Simulation summary

When the P_Se defect (site 2 of 6) in ordered In₁.₅Al₀.₅Se₃ [Cm, no. 8] (1 out of 18) is calculated with DD-r2SCANH, the theoretical maximum bandgap in the neighbourhood of the Fermi energy is 1.075 eV, the theoretical electronic gap between occupied and empty levels is 1.075 eV, the total magnetic moment per cell is 1 μB and the largest atomic spin magnetic moment is 0.363 μB.
When MgCd3Hg2Te6 [C2] is calculated with TASK, the theoretical maximum bandgap in the neighbourhood of the Fermi energy is 1.445 eV and the theoretical electronic gap between occupied and empty levels is 1.445 eV.
When CsSrBiBr₆ [P312, no. 149] is calculated with EV93, the theoretical maximum bandgap in the neighbourhood of the Fermi energy is 3.926 eV and the theoretical electronic gap between occupied and empty levels is 3.926 eV.
When the Ga_Ge defect in wurtzstannite Cu₂CdGeS₄ (1 out of 4) is calculated with r2SCAN+SOC, the theoretical maximum bandgap in the neighbourhood of the Fermi energy is 0.919 eV and the theoretical electronic gap between occupied and empty levels is 0.000 eV. In experiments on undoped Cu2CdGeS4 (orthorhombic wurtzite-like, Pmn21), the band gap is 2.05 eV (quoted from earlier experiment).